Calculated properties

When Sn3Ge3Si2 (R3m) is calculated with HSE06, the volume per atom is 26.5 A^3/atom. When Br2CdClCs (P21/m) is calculated with r2SCAN+D3(BJ)-ATM, the volume per atom is 34.2 A^3/atom. We ran HSE06 on Al3Fe2Mn (P4/mmm) (remark: doubtful: it relaxed to a cell whose proportions differ from the given one's by over 8%) and found that its volume per atom is 13.9 A^3/atom. We ran HSE06 on Heusler Co2MnSi (Fm-3m) (-1% (001) biaxial strain) and found that its volume per atom is 10.9 A^3/atom. In the lab, unstrained Co2MnSi (Fm-3m) shows a volume of 11.09 Å³/atom (diffraction). When ordered In0.8Al0.2P0.8As0.2 (Imm2) (+3% (010) biaxial strain) is calculated with r2SCAN+D3(BJ), the volume per atom is 25.8 A^3/atom. When BaCdOSe (P63mc) is calculated with MS1, the volume per atom is 25.8 A^3/atom. When MgIn2GeN4 (Pm) is calculated with PBEsol, the volume per atom is 13.7 A^3/atom. When ordered BeHgS0.5Te1.5 (Pmm2) is calculated with vdW-DF2, the volume per atom is 29.0 A^3/atom.